First-principles data

Compound  Symmetry  System  Theory  Remark  Result  measured
tetragonal LaPtIn3  I4mm  (001)-plane biaxial strain: +2%  r2SCAN+D3(BJ)-ATM+SOC  -  density of electronic states g(E) within roughly 0.2 eV on either side of the Fermi level 0.462 states/eV per atom; energy relative to the unstrained structure 0.931 meV/atom; ⟨σ∥⟩ (tension positive) 0.450 GPa  -
W2SnS3Se3  Cm  -1.6% biaxial strain in the (001) plane  r2SCAN+D3(BJ)  -  mean atomic volume 20.5 Å³/atom  -
gamma-Si3N4  Fd-3m  (111)-plane biaxial strain: +1%  sX-LDA  -  mean atomic volume 8.1 Å³/atom  unstrained Si3N4 (P63/m): volume = 10.39 Å³/atom (150 K, diffraction)
orthorhombic CsPbBr3  Pnma  -  PET-OMat-S (machine-learned potential)  -  mean atomic volume 40.5 Å³/atom  volume = 39.83 Å³/atom (diffraction)
tetragonal Ca4AsSeSCl  I-4m2  uniaxially strained by +0.5% along [100]  GGA-PBEsol  without LO-TO splitting  ω_max(Γ) 227 cm⁻¹  -
trigonal Na2La2SSe3  P3m1  -  OFR2  -  me* 0.65 m₀  -
rhombohedral Sr2PtPd3  R-3m  (10-10)-plane biaxial strain: -1.6%  GGA-PBEsol  -  lowest optical-branch frequency at the BZ center (negative for an imaginary mode) 80.01 cm⁻¹  -
cubic AlTaO4  F-43m  -  HSE  -  heat of formation -2.99 eV/atom  -
orthorhombic BaSrGa4S4Se4  C222  under 4 GPa pressure  GGA-PBEsol  -  lowest optical-branch frequency at the BZ center (negative for an imaginary mode) 26.02 cm⁻¹  -
orthorhombic Ta3Al  Cmcm  -  GGA-PBEsol  -  e-ph coupling constant 0.315; average distance an electron travels between collisions at 300 K 5.582 nm  -
AuReO4  I-4  -  r²SCAN  doubtful: it relaxed to a cell whose proportions differ from the given one's by over 8%  orientationally averaged effective hole mass (harmonic average) 1.598 m₀  -
cubic NbRuFe4  F-43m  -  TPSS  doubtful: it includes the strain energy of another functional's geometry  heat of formation -0.03 eV/atom  -
orthorhombic LaLuO3  Pmn21  -  r²SCAN  -  me* 0.70 m₀  -
orthorhombic Mg2ZnCdHf2O8  Imm2  -  SevenNet-l3i5 (machine-learned potential)  without LO-TO splitting  ω_max(Γ) 660 cm⁻¹  -
tetragonal PbGe7  P-4m2  -  GFN1-xTB (tight binding)  without LO-TO splitting  ω_max(Γ) 215 cm⁻¹  -
quaternary Heusler CrFeCoGe  F-43m  -  PET-OMat-S (machine-learned potential)  without LO-TO splitting  ω_max(Γ) 248 cm⁻¹  -